Compound & Space group & Case & Theory & Remark & Theoretical bandgap [eV] & expt. \\
\hline
B1 RbF & - & based on the r2SCAN crystal structure & CAM-B3LYP & - & 10.73 & band gap = 10.5 eV (rocksalt, 80 K, direct, Γ15(3/2)-Γ1 interband threshold, optical absorption) \\
hexagonal perovskite Ba5Ta4O15 & - & based on the r2SCAN crystal structure & an optimally tuned hybrid with spin-orbit coupling & - & 5.11 & optical gap = 3.97 eV (hexagonal layered perovskite, powder, 298 K, UV-vis diffuse reflectance) \\
CuFeSe2 & P-42m & based on the r2SCAN crystal structure & B3LYP & - & 1.82 & - \\
CaAl4O7 & C2/c & - & HSEsol & - & 5.86 & - \\
Pr3Ga3Ge2O10S3 & P-62c & based on the r2SCAN crystal structure & B3LYP & 4f levels left out & 4.85 & - \\
ZnIn2Te4 & I-4 & after r2SCAN+rVV10 structural relaxation & G0W0 from PBE & - & 1.72 & band gap = 1.4 eV (indirect, photoconductivity) \\
ScSI & Pmmn & after r2SCAN+rVV10 structural relaxation & HISS & - & 3.07 & - \\
defect chalcopyrite HgIn2Te4 & I-4 & - & GGA-PBEsol & - & 0.48 & band gap = 0.86 eV (defect chalcopyrite (uncertain), 298 K) \\
CsLiSO4 & Pnma & - & r2SCAN0 & - & 8.34 & - \\
RbY(TeO3)2 & Pnma & based on the r2SCAN crystal structure & PBE0 & - & 5.03 & - \\
CoSb3 & Im-3 & based on the r2SCAN crystal structure & r2SCANh & - & 0.84 & band gap = 0.03 eV (skutterudite, ultraviolet photoemission spectroscopy) \\
NaBO2 & R-3c & - & MS2 & - & 4.58 & - \\
CsCu2I3 & Cmcm & after r2SCAN+rVV10 structural relaxation & HSE06 hybrid DFT & - & 3.24 & - \\
chalcocyanite (CuSO4) & - & - & B3LYP & - & 3.61 & - \\
La3CuGeSe7 & P6_3 & - & HSE06+D3 & - & 2.13 & band gap = 2.0 eV (hexagonal, approximate value) \\
KCN & Pmmn & - & r2SCAN+D3 & - & 5.62 & - \\